Computed values

Lu3Mg2GaHf2O12 [I41/acd] by a hybrid's calculation of manganese's light (HSE06 ΔSCF on r2SCAN+U's structure, scaled to measurement) -> Mn²⁺ photoluminescence (PL) energy 2.08 eV
monoclinic Hf9 Mg6 N16 [P2, No. 3], ion: Cu, by: interstitial, directions: 1 by HSE06 (on a learned potential's structures, which DFT didn't relax again where its forces were small, with any size correction from that potential's own relaxations, and in HSE06's lattice) -> HSE06-calculated migration energy Em of Cu_i along the easiest route 6.58 eV
rhombohedral O2 Rb1 Y1 [R-3m, No. 166] by r2SCAN -> theoretical density 5.02 g/cm^3, formation energy with respect to competing phases -115 meV/atom, energy of cohesion 5.59 eV per atom
tetragonal Al1 Ga1 Sb2 [I-42d, No. 122] by evGW0 from r2SCAN -> minimum direct band gap (evGW0) 1.69 eV
(0001) rhombohedral As4 Hf8 Pd1 Te8 surface [R-3m, No. 166], slab: large by r2SCAN -> r²SCAN adsorption energy of F 0.82 eV
Ba2(SO4)2·H2O [P21/m] by a search for surface states (r2SCAN) -> theoretical extent of unoccupied surface states into the band gap 0.25 eV, theoretical extent of occupied surface states into the band gap 0.42 eV, theoretical combined extension of occupied and unoccupied surface states into the gap 0.68 eV
hexagonal boron trioxide (B2O3) [P63/mcm, No. 193] by r2SCAN -> magnetic moment 0.00 μB/atom
Sr2LaAlO5 [C2] by HSE06 -> cell volume per atom 14.2 Å^3/atom
NaLi2NbSi4O12 [P21] by r2SCAN -> theoretical density 3.19 g/cm^3, formation energy with respect to competing phases 14 meV/atom, energy of cohesion 6.03 eV per atom
monoclinic lithium dimolybdate (Li2Mo2O7) [C2/c, No. 15] by r2SCAN+U+rVV10 -> cell volume per atom 13.4 Å^3/atom
tetragonal Sr1 Zn11 [I41/amd, No. 141] by r2SCAN -> magnetic moment 0.00 μB/atom
tetragonal Co2 Ir1 Pd7 [P4/mmm, No. 123] by r2SCAN -> formation energy with respect to competing phases 32 meV/atom, DOS at EF 1.09 per eV per atom
tetragonal Cl1 O3 Sn2 Y1 [P4/nmm, No. 129] by HSE06 -> theoretical smallest direct gap 2.65 eV
triclinic Al1 As2 Rb1 S5 [P1, No. 1] by r2SCAN -> theoretical density 2.91 g/cm^3, formation energy with respect to competing phases 1 meV/atom, energy of cohesion 3.53 eV per atom
tetragonal Mg7 Sc2 Sn1 [P4/mmm, No. 123] by r2SCAN (remark: the magnetic order is undecided) -> magnetic moment 0.00 μB/atom
triclinic La3CmW6O24 [P1, No. 1] by r2SCAN -> bulk modulus K 65 GPa
orthorhombic Ge1 Mo1 Si1 [Cmcm, No. 63], point defect H(i) by r2SCAN -> binding energy of a single interstitial H atom -1.20 eV, relaxation volume of one H interstitial 3.9 Å^3, change in total magnetic moment of the cell on adding one H atom 0.00 μB
cubic Au3 Co1 Pb4 Y4 [P-43m, No. 215] by r2SCAN -> cell volume per atom 25.5 Å^3/atom
monoclinic Ba1 Pb1 S2 [C2/c, No. 15] by HSE06 -> theoretical band gap Eg 2.29 eV
Rb2Ca3Si4Te4O24 [R-3] by r2SCAN+rVV10 -> cell volume per atom 13.3 Å^3/atom
hexagonal Co3 Cs1 O6 [P63/mcm, No. 193] by r2SCAN -> cell volume per atom 14.4 Å^3/atom
cubic Al2 Co1 Rh1 [Fm-3m, No. 225] by r2SCAN+rVV10 -> formation energy from the elements -0.82 eV per atom
orthorhombic Al3 Sb1 Se1 Te2 [Pca21, No. 29] by HSE06 -> theoretical band gap Eg 2.51 eV
(-111) triclinic In1 P1 S2 Se2 surface [P1, No. 1] by HSE06, as a correction to r2SCAN+rVV10 (remark: from the mean of two faces 0.8 eV apart; about 0.4 eV more on a face of like energy) -> IP (HSE06, most stable facet) 6.67 eV, HSE06 electron affinity 3.84 eV